GGA-PBE run on Cu7Co in Pmmm, No. 47 finished: density of states within about 0.2 eV of the Fermi level = 0.592 states/eV per atom, spin polarisation near the Fermi level = -44.58 %, largest spin moment on one atom = 1.510 μB
GGA-PBEsol run on lead aluminate in Cc, No. 9, lattice parameters set to PbGa2O4 values finished: mean distance to the nearest neighbour = 1.847 Å, mean distance from the Al site to its 4 nearest neighbours = 1.779 Å
optB88-vdW run on B4N3P in Cm, No. 8 finished: mean electron mass = 0.45 electron masses
GGA-PBEsol run on Pb2SSe in R-3m finished: density = 8.091 g/cm³, mean distance to the nearest neighbour = 2.979 Å, lattice constant a = 4.241 Å, lattice constant c = 20.77 Å, mean distance from the Pb site to its 6 nearest neighbours = 2.999 Å
PBEsol+D3 run on GaAl2PAs2 in P3m1, No. 156, biaxially strained by +2% in the (0001) plane finished: calculated smallest direct gap = 1.062 eV
GGA-PBE run on TiMo in Cmmm, No. 65 finished: lattice constant a = 3.174 Å, lattice constant b = 4.667 Å, lattice constant c = 4.305 Å, density = 7.489 g/cm³, mean distance to the nearest neighbour = 2.674 Å, shortest distance from Ti to its first shell of neighbours = 2.674 Å
SevenNet-0 (machine-learned potential) run on CoPt3GeSi3 in Pm, No. 6, biaxially strained by +2% in the (010) plane finished: energy relative to the unstrained cell = 3.261 meV/atom, mean in-plane stress, positive in tension = 1.683 GPa
r²SCAN run on ordered Hf0.5Ti0.5Mo in P2/m, No. 10, pressurized to 6 GPa finished: calculated band gap = 0.00 eV
HSE06@PBE run on NaMgHBr2 in Pmmm, No. 47, pressurized to 1.5 GPa finished: calculated band gap = 4.90 eV
GGA-PBEsol run on Na2Se3 in Cmc21 finished: volume = 23.7 Å³ per atom
GGA-PBEsol run on ordered Cd0.75Mg0.25Te0.5Se0.5 in Pm, No. 6 finished: hole mass (harmonic mean over directions) = 0.216 m_e
DFT-LDA run on tetragonal strontium titanate, biaxially strained by -1% in the (001) plane finished: calculated band gap = 2.01 eV [observed: unstrained SrTiO3 (perovskite, I4/mcm): band gap = 3.22 eV (single crystal, 8 K, photoluminescence)]